{"formula": "monoclinic MnCO3", "sg": "P2/c, #13", "xc": "hybrid DFT (HSE06)", "remark": "not the ground state", "calculated widest gap near the Fermi level [eV]": 4.909, "calculated gap between filled and empty levels [eV]": 4.909, "largest spin moment on one atom [μB]": 4.477, "measured": "MnCO3 (calcite, R-3c): ordered moment 5 μB (for Mn)"}
{"formula": "monoclinic SnGe3Si", "sg": "Cm, #8", "case": "In_Ge (site 1 of 6), sublattice concentration 1/18", "xc": "hybrid DFT (HSE06)", "calculated widest gap near the Fermi level [eV]": 0.517, "calculated gap between filled and empty levels [eV]": 0.000}
{"formula": "tetragonal TiSrO3", "xc": "DD-r²SCANH", "calculated widest gap near the Fermi level [eV]": 3.876, "calculated gap between filled and empty levels [eV]": 3.876, "measured": "band gap 3.26 eV (perovskite, single crystal, 3 K, optical absorption)"}
{"formula": "rhombohedral Sr2SbBr", "sg": "R-3m, #166", "case": "neutral Va_Br, simulation box of 28 atoms", "xc": "hybrid DFT (HSE06)", "remark": "doubtful", "calculated widest gap near the Fermi level [eV]": 0.618, "net spin moment of the cell [μB]": 1}
{"formula": "hexagonal LaHBr2", "sg": "P6_3/mmc, #194", "case": "neutral O_i, simulation box of 32 atoms", "xc": "TPSSh", "calculated widest gap near the Fermi level [eV]": 4.689, "calculated gap between filled and empty levels [eV]": 4.689}
{"formula": "trigonal Sr2BaS3", "sg": "P-3m1, #164", "xc": "GW (G₀W₀@r²SCAN)", "calculated widest gap near the Fermi level [eV]": 3.954, "calculated gap between filled and empty levels [eV]": 3.954}
{"formula": "GaBPSb", "sg": "P3m1", "xc": "hybrid DFT (HSE06)", "calculated widest gap near the Fermi level [eV]": 1.280, "calculated gap between filled and empty levels [eV]": 1.280}
{"formula": "Ba2VN3", "sg": "Cmce", "case": "P substituting for N (site 2 of 3), 1 in 12", "xc": "TASK", "calculated widest gap near the Fermi level [eV]": 1.875, "calculated gap between filled and empty levels [eV]": 1.875}